According to HSE03, a neutral Hf vacancy in HfSnSe4 (space group P-3m1) (24-atom cell) (remark: doubtful: the moment doesn't fit the electron count, so bands are partly filled on this k-mesh) has a calculated widest gap in the density of states around E_F of 0.360 eV, a calculated E_LUMO − E_HOMO of 0.000 eV, a total spin magnetic moment of the cell of 1 μB and a largest atomic spin magnetic moment of 0.112 μB.
At the PBEsol level, InGaAl₂PAs₃ (space group Amm2, no. 38) shows a calculated widest gap in the density of states around E_F of 0.485 eV and a calculated E_LUMO − E_HOMO of 0.485 eV.
As measured, undoped Ga2O3 (C2/m) has a band gap of 4.9 eV (direct). According to HSE06@PBE, N substituting for O (site 3 of 3) in β-Ga2O3 (space group C2/m) (5.56% N) has a calculated widest gap in the density of states around E_F of 3.177 eV, a calculated E_LUMO − E_HOMO of 3.177 eV, a total spin magnetic moment of the cell of 1 μB and a largest atomic spin magnetic moment of 0.299 μB.
According to HSEsol, Ga4Se3S (space group P3m1) has a calculated widest gap in the density of states around E_F of 1.669 eV and a calculated E_LUMO − E_HOMO of 1.669 eV.
At the HSE06@PBE level, the neutral Oᵢ defect in HZO (HfZrO₄) (space group Cmmm, no. 65) (calculated in a cell of 24 atoms) shows a calculated widest gap in the density of states around E_F of 5.624 eV and a calculated E_LUMO − E_HOMO of 5.624 eV.
When undoped Si3N4 (P31c) is measured, the optical gap is 5.6 eV (powder, diffuse reflectance edge). At the B3LYP level, the S_N defect (site 2 of 4) in α-silicon nitride (site fraction 1/16) (remark: doubtful: the run may have ended in a false, metastable or unconverged electronic or spin state) shows a calculated widest gap in the density of states around E_F of 3.931 eV, a calculated E_LUMO − E_HOMO of 0.000 eV, a total spin magnetic moment of the cell of 0.500 μB and a largest atomic spin magnetic moment of 0.021 μB.
At the PBEsol level, the C_N defect (site 3 of 3) in Y₂ScIn₃N₆ (space group C2, no. 5) (doped with 16.7% carbon) (remark: doubtful: the moment doesn't fit the electron count, so bands are partly filled on this k-mesh) shows a calculated widest gap in the density of states around E_F of 1.002 eV and a calculated E_LUMO − E_HOMO of 0.000 eV.
Measurements on MgO (Fm-3m) find a band gap of 7.7 eV (approximate). At the mBJ level, periclase (magnesium oxide) shows a calculated widest gap in the density of states around E_F of 6.787 eV and a calculated E_LUMO − E_HOMO of 6.787 eV.